Al$_{2}$NbO$_{8}$Sb (Cm, no. 8) was studied in PBE0, where its calculated direct gap E$_{g}$,dir equals 5.838 eV.
In experiments on AgAlS2 (I-42d), the band gap is 3.19 eV (the energy of the direct band-edge exciton, at 300 K, by thermoreflectance spectroscopy, on a single crystal). AgAlS$_{2}$ (I$\bar{4}$2d, no. 122) (lattice fixed to that of AgAlSe$_{2}$) was studied in HSE06@PBE, where its calculated direct gap E$_{g}$,dir equals 2.619 eV.